- Li2CuCl3 [#164], 6 GPa: DFT (PBEsol) volume per atom 14.5 Å3/atom
- TiMoSi4 [#13]: MACE-MPA-0 (machine-learned potential) volume per atom 13.8 Å3/atom
- SiTe2 [#72]: PBE0 (remark: doubtful: the step to a band edge, which was taken from another method's bands, may not hold here) calculated Eg 0.92 eV
- TiMoTe4 [P-6m2], +2.4% biaxial strain in the (0001) plane: rVV10 volume per atom 28.5 Å3/atom
- InAuSb2 [#160]: DFT (PBE) average DOS within approximately ±0.2 eV of the Fermi level 0.668 states/eV per atom, average Fermi velocity 5.575 10⁵ m/s
- 2H-WSe2: GFN1-xTB (tight binding) volume per atom 18.9 Å3/atom [experiment: volume 20.26 Å³/atom (diffraction)]
- CsCl-type YAu: DFT (PBE) average DOS within approximately ±0.2 eV of the Fermi level 0.603 states/eV per atom, average Fermi velocity 6.001 10⁵ m/s, Hill-averaged shear modulus GH 32.61 GPa, Hill-averaged Young's modulus 86.78 GPa, second-order elastic constant C11 127.0 GPa, second-order elastic constant C12 64.44 GPa
- ZrSe2 [#137]: PET-MAD-S 1.6 (machine-learned potential) volume per atom 24.5 Å3/atom
- Co2Cu3Al5 [#123], lattice parameters set to Pt2Cu3Al5 values: r2SCAN meta-GGA calculated Eg 0.00 eV
- karrooite (MgTi2O5) [Cmcm], +0.5% biaxial strain in the (001) plane: DFT (PBE) a-axis lattice constant 3.774 angstrom, unit-cell edge length b 9.863 angstrom, unit-cell parameter c 10.08 angstrom, mass density 3.543 g/cm³, average nearest-neighbor distance 1.905 angstrom, shortest O–neighbor distance in the first coordination shell 1.819 angstrom [experiment: MgTi2O5 (Cmcm): a = 3.745, b = 9.728, c = 9.99 Å (diffraction, on the paper's own axes); unstrained MgTi2O5 (Cmcm): density 3.66 g/cm³]
- CdAg [Pm-3m]: DFT (PBEsol) average DOS within approximately ±0.2 eV of the Fermi level 0.250 states/eV per atom, average Fermi velocity 14.60 10⁵ m/s, Hill-averaged shear modulus GH 21.16 GPa, Hill-averaged Young's modulus 59.21 GPa, second-order elastic constant C11 101.7 GPa, second-order elastic constant C12 96.20 GPa
- TiMoN2 [#194], -3% isotropic strain within the (0001) plane: DFT (PBEsol) average DOS within approximately ±0.2 eV of the Fermi level 0.559 states/eV per atom